DFT results

[r²SCAN+rVV10] Bi2SbAs (space group No. 227): calculated band-gap energy = 0.0 eV
[HSE06] BeSn2O5 (space group No. 63): calculated band-gap energy = 3.8 eV
[r²SCAN+U] LiNi3AlO8 (space group No. 166): calculated band-gap energy = 1.8 eV
[HSEsol] Ba3MgTe2S3 (space group No. 176): calculated band-gap energy = 0.8 eV
[HSE06] MgNb2O6 (space group R3): calculated band-gap energy = 4.9 eV [experimental value: MgNb2O6 (Pbcn): optical gap 4.2 eV (single crystal, 15 K, optical absorption edge)]
[HSE06] IrGeAs (space group No. 31): calculated band-gap energy = 0.3 eV
[r2SCAN] Sc2NSe (space group P63/mmc): calculated band-gap energy = 0.0 eV
[r²SCAN+rVV10] ZrTiN2 (space group No. 166): calculated band-gap energy = 0.0 eV